Simulation summary

Calculations on LuMnO3 (space group Pnma) with r2SCAN+U yield a volume of 11.0 Å³/atom. In the lab, LuMnO3 (P63cm) shows a volume of 11.96 Å³/atom (293 K, diffraction).

Calculations on SrIr2O6 (space group P-31m) with r2SCAN (remark: the magnetic order is undecided) yield a largest atomic moment of 0.72 μB and a magnetisation of 0.00 T.

With r2SCAN, we obtain for B6 Ca1 Co12 (space group R-3m, rhombohedral) (nonmagnetic calculation) a volume of 9.6 Å³/atom.

Calculations on Bi1 Sc4 Te3 (space group I4/mmm, tetragonal) with r2SCAN+rVV10 yield a net moment of 0.00 μB/atom.

With AFQMC on cohesion (with the RPA's size correction), we obtain for α-Zr2N2S a cohesive energy by AFQMC of 6.98 eV per atom and a share of the cohesive energy that comes from correlation of 39 %.

Calculations on B1 Li3 O8 P2 (space group P-1, triclinic) with HSE06 yield a calculated band gap of 8.28 eV.

Calculations on the (301) surface of quadruple perovskite SrCu3Fe4O12 (space group Im-3) with r2SCAN yield a surface energy of 1.22 J/m2.

With the RPA on formation and cohesion (on r2SCAN's orbitals), we obtain for Hf1 N4 Zr2 (space group I-42d, tetragonal) a cohesive energy by the RPA of 6.98 eV per atom.

With r2SCAN, we obtain for the (10-14) face of Cr8 Cu3 Ni1 S16 (space group R3m, rhombohedral) a surface energy of 0.74 J/m2.

Calculations on Ba3 Mg1 O9 Sb2 (space group P6_3/mmc, hexagonal) with r2SCAN yield a bulk modulus of 111 GPa.

With r2SCAN, we obtain for Se4 Sn1 Zn2 (space group I-42m, tetragonal) a density of 5.19 g/cm³ and a cohesive energy of 2.98 eV/atom.

Calculations on Ni2 O5 S1 (space group C2/m, monoclinic) with r2SCAN+U yield a density of 3.93 g/cm³ and an energy above competing phases of 68 meV/atom.

Calculations on Ac1 B1 Pd2 (space group P6_222, hexagonal) with r2SCAN yield an energy of formation of -0.60 eV/atom.

With the RPA on formation and cohesion (on r2SCAN's orbitals), we obtain for S3 Sc2 (space group R-3c, rhombohedral) a formation energy by the RPA of -2.15 eV per atom and a cohesive energy by the RPA of 5.36 eV per atom. As measured, S3 Sc2 (Fddd) has a formation enthalpy of -1171.5 kJ/mol (298 K) and a cohesive energy of 5.71 eV per atom (heats of formation).

Calculations on Sr3NiNb2O9 (space group P-3m1) with r2SCAN yield a largest atomic moment of 1.66 μB, a magnetisation of 0.00 T and a lead of parallel spins over the best other order of -4 meV per magnetic atom.

Calculations on Bi2 O10 Se1 Te2 (space group C2/c, monoclinic) with r2SCAN+rVV10 yield a calculated band gap of 3.85 eV.